Computed values

SevenNet-0 (machine-learned potential) gives PtCu2In (I-4m2) (remark: without LO-TO splitting) an ω_max(Γ) of 178 cm-1.
PET-OMAD-S (machine-learned potential) gives Pb6Se5Te (C2/m) (remark: without LO-TO splitting) an ω_max(Γ) of 128 cm-1.
r²SCAN gives Zn2SnGeBi4 (I-4) (remark: without LO-TO splitting) an ω_max(Γ) of 184 cm-1.
SevenNet-l3i5 (machine-learned potential) predicts that TiTaNi (Fmmm) (remark: without LO-TO splitting) has an ω_max(Γ) of 308 cm-1.
optB88-vdW predicts that zirconium ditelluride (R-3m) (remark: without LO-TO splitting) has an ω_max(Γ) of 213 cm-1.
GGA-PBEsol predicts that TiNb2CN2 (Amm2) (remark: without LO-TO splitting) has an ω_max(Γ) of 607 cm-1.
rVV10 predicts that BiIn2SbTe6 (Cm) ([100], [010] shear strain component = +2.25%) (remark: without LO-TO splitting) has an ω_max(Γ) of 148 cm-1.
optPBE-vdW gives CsCuSe (Cmcm) (-1.2% strain applied along the [100] axis) (remark: without LO-TO splitting) an ω_max(Γ) of 309 cm-1.
GGA-PBEsol predicts that Ba4CaTe5 (I4/mmm) (+1.6% biaxial strain in the (110) plane) (remark: without LO-TO splitting) has an ω_max(Γ) of 154 cm-1.
PET-OMat-S (machine-learned potential) gives AgZnInS3 (Cm) (remark: without LO-TO splitting) an ω_max(Γ) of 328 cm-1.
HSE predicts that Ti8CN (Fm-3m) (remark: without LO-TO splitting) has an ω_max(Γ) of 614 cm-1.
r2SCAN+D4 predicts that Li4HF3 (Pm-3m) ([110], [001] shear strain component = +0.75%) (remark: without LO-TO splitting) has an ω_max(Γ) of 988 cm-1.
HSE gives CaMnSn (P4/nmm) (on the lattice of CaRhSn) (remark: without LO-TO splitting) an ω_max(Γ) of 236 cm-1.
GGA-PBEsol gives Mg4RhAg (P4/mmm) (under 4.5 GPa pressure) (remark: without LO-TO splitting) an ω_max(Γ) of 360 cm-1.
HSE predicts that ScAgZnAl (F-43m) (remark: without LO-TO splitting) has an ω_max(Γ) of 238 cm-1.
Experimentally, BeSe (F-43m) has a highest zone-centre phonon of 501 cm⁻¹ (film, Raman scattering). rev-vdW-DF2 predicts that beryllium selenide (P-3m1) (remark: without LO-TO splitting) has an ω_max(Γ) of 501 cm-1.